Computed values

Q: What does r²SCAN give for NbOs2Ir (Cmcm, #63)?
A: The formation energy per atom is -0.31 eV per atom.

Task: estimate the PBE result for MnFe2F9 (P4/mmm).
Answer: crystal density 3.17 g/cc, energy of cohesion 4.27 eV per atom and DOS at EF 0.17 per eV per atom

Q: What does r²SCAN give for Mg2Ru3IrSi2 (P-4m2, #115)?
A: The mean atomic volume is 13.2 Å³ per atom.

Q: What does r²SCANh give for LiMgP (P-43m, #215)?
A: The calculated bandgap is 2.47 eV.
In the lab, LiMgP (F-43m) shows a band gap of 2.43 eV (optical).

Task: estimate the PBE result for Sr2B2O5 (P2_1, #4).
Answer: mean atomic volume 14.1 Å³ per atom
Measurements on Sr2B2O5 (P21/c) find a volume of 13.56 Å³/atom (diffraction).

Task: estimate the HSE06 result for ZnTiN2 (P3m1, #156).
Answer: mean atomic volume 10.5 Å³ per atom

Task: estimate the r²SCAN result for Li3YCl6 (P-31m, #162).
Answer: magnetic moment 0.00 μ_B/atom

Task: estimate the PBE result for Cs6Mo2O9 (Fm-3m, #225) (without spin polarization).
Answer: calculated bandgap 1.57 eV

Q: What does r²SCAN give for kesterite-type Cu2ZnSnS4?
A: The mean atomic volume is 19.8 Å³ per atom.
In experiments on it, the volume is 20.02 Å³/atom (293 K, diffraction).

Q: What does DD-r²SCANH with spin-orbit coupling give for CsAsF6 (R-3m)?
A: The calculated bandgap is 12.42 eV.

Q: What does r²SCAN give for KMo2Cl7 (C2, #5)?
A: The formation energy per atom is -1.42 eV per atom.

Q: What does r²SCAN give for BaAl2O(BO3)2 (R32, #155)?
A: The calculated minimum direct energy gap is 5.31 eV.
When it is measured, the optical gap is 6.19 eV.

Task: estimate the r²SCAN result for BaPt2Ga2 (I4/mmm, #139) (without spin polarization).
Answer: mean atomic volume 21.7 Å³ per atom

Task: estimate the r²SCAN result for SrZnGeH2 (P3m1, #156).
Answer: shear elastic modulus 45.3 GPa and tensile modulus 105 GPa

Task: estimate the r²SCAN result for Tl2TeBr6 (P4/mnc, #128).
Answer: crystal density 5.52 g/cc, energy relative to the most stable decomposition products 7 meV per atom and energy of cohesion 2.30 eV per atom

Task: estimate the r²SCAN result for V2P (Pmmn).
Answer: magnetic moment 0.00 μ_B/atom

Task: estimate the r²SCAN+U, by a search for non-collinear orders result for Fe2O3 (C2/m).
Answer: net moment μ_net with unconstrained spin directions 0.00 μB per formula unit

Q: What does r²SCAN give for ZrTaB5 (C2/m, #12)?
A: The mean atomic volume is 9.3 Å³ per atom.

Task: estimate the r²SCAN+rVV10 result for Eu2PO3N (C2/m).
Answer: formation energy per atom -2.62 eV per atom

Q: What does PBE give for CdS (I4_1md, #109)?
A: The calculated bandgap is 0.00 eV.
In experiments on CdS (hexagonal (greenockite)), the band gap is 2.42 eV (direct).

Task: estimate the PBE result for BaZr(BO3)2 (R-3, #148).
Answer: mean atomic volume 13.5 Å³ per atom
Measurements on BaZr(BO3)2 (R3c) find a volume of 13.07 Å³/atom (diffraction).

Task: estimate the r²SCAN+rVV10 result for CsMnScTe3 (Cmcm, #63).
Answer: mean atomic volume 33.9 Å³ per atom

Task: estimate the r²SCAN result for LiCrSe2 (P63mc).
Answer: transport spin polarization for the optimal current direction 0.0 %, maximum altermagnetic spin splitting 0.00 eV, average AM spin splitting 0.000 eV and energy of the lowest non-altermagnetic order relative to the lowest altermagnetic order -1.5 meV per magnetic atom

Task: estimate the r²SCAN+rVV10 result for CsFeSe2 (C2/c).
Answer: maximum atomic magnetic moment μ_max 3.36 μB, saturation magnetic polarisation Js 0.00 T and energy gain of the FM state over the most stable alternative spin configuration -562 meV per magnetic atom